DFT results

crystal  space group  case  experimental value  theory  remark  result
In2Ga2N3Sb  R3m  -  -  r²SCAN  -  unit-cell parameter a 3.587 Å; cell parameter along the c axis 37.15 Å; calculated density 6.411 g/cm³; mean nearest-neighbour distance 2.135 Å; shortest bond length from Ga to its first coordination sphere 1.900 Å; largest Ga–ligand distance in the first coordination shell 2.119 Å
Li<sub>2</sub>RbCsS<sub>2</sub>  P4mm  -  -  AFQMC  -  E<sub>coh</sub> per atom 3.225 eV/atom
TaAu<sub>3</sub>Se<sub>2</sub>Te<sub>2</sub>  Cmm2  -  -  PET-MAD-S 1.6 (machine-learned potential)  -  lowest zone-center optical phonon frequency (negative if imaginary) 28.19 cm⁻¹; direction-averaged lattice contribution to the thermal conductivity at 300 K 1.042 W/m·K; average κ<sub>L</sub> at 300 K (isotopically pure) 1.045 W/m·K
Ga<sub>2</sub>AlCd<sub>3</sub>Sb<sub>3</sub>Te<sub>3</sub>  Cm  -  -  PET-MAD-S 1.6 (machine-learned potential)  -  bulk elastic modulus 42 GPa
MgTl<sub>2</sub>GeS<sub>4</sub>  I-42m  -  -  PBEsol  doubtful  average electronic part of the relative permittivity 7.910; orientationally averaged refractive index in the long-wavelength limit 2.812
PbB<sub>2</sub>GeO<sub>6</sub>  R-3  -  -  MACE-MPA-0 (machine-learned potential)  -  formation enthalpy -2.10 eV/atom
Ti<sub>2</sub>TaSi<sub>3</sub>C<sub>6</sub>  P3m1  -  -  PET-MAD-S 1.6 (machine-learned potential)  -  single-crystal elastic constant C44 79.22 GPa; ν (Hill average) 0.260; polycrystalline longitudinal elastic wave velocity v<sub>l</sub> 8.143 km s⁻¹; v<sub>t</sub> (polycrystal) 4.639 km s⁻¹; θ<sub>D</sub>^el 673.3 K
Y2PdAg  P4/mmm  -  -  HSE06  -  N(E) within ~0.2 eV of E<sub>F</sub> 0.645 states/eV per atom; Fermi-surface average of v<sub>F</sub> 5.891 10⁵ m/s
LaCN<sub>2</sub>F  Cmcm  -  -  mBJ  -  calculated band-gap energy 3.20 eV
GeS2  P3121  -1.5% biaxial strain in the (0001) plane  unstrained GeS2 (I-42d): volume = 22.88 Å³/atom (diffraction)  HISS  -  average volume per atom 22.3 Å3/atom
ZnHgO2  C2/c  -  -  r²SCAN  doubtful  static relative permittivity 14.1
GaAuMg<sub>6</sub>  I4/mmm  -  -  LAK  -  calculated band-gap energy 0.00 eV
Y<sub>3</sub>MgC  Pm-3m  -  -  r²SCAN  -  average volume per atom 24.9 Å3/atom
HgMgC<sub>4</sub>N<sub>4</sub>S<sub>4</sub>  I-4  -  -  DD-RSH-CAM  -  calculated band-gap energy 5.14 eV
InAuMg<sub>4</sub>  I422  -  -  PET-OMat-S (machine-learned potential)  -  single-crystal elastic constant C44 12.97 GPa; ν (Hill average) 0.395
Ga<sub>3</sub>P<sub>2</sub>Sb  I-4m2  +2.4% biaxial (001) strain at constant perpendicular cell length  Ga3P2Sb (alloy, F-43m): band gap = 1.65 eV (film)  PBEsol  -  calculated minimum direct band gap 0.280 eV